Simulation summary

formula  space group  method  bulk modulus B [GPa]  measured
tungsten mononitride  #186  PBE  303  WN (P-6m2): bulk modulus 383 GPa